DFT results

At the r2SCAN0 level, RhSi (P2_1/c, no. 14) shows a cell length a of 4.544 Å, a lattice parameter b of 4.528 Å, a c-axis lattice parameter of 5.499 Å and an angle between the a and c axes of 115.58 degrees. Measurements on RhSi (P21/c) find a = 4.589, b = 4.573, c = 5.524 Å (powder, on the paper's own axes). According to r2SCAN with spin-orbit coupling, by independent particles and with the shift to HSE06's gap, where absorption reaches 1 per μm, chalcopyrite SnZnAs2 (on the r2SCAN+rVV10 structure) has a theoretical Eg^opt of 0.66 eV. Experimentally, it has a band gap of 0.59 eV (single crystal).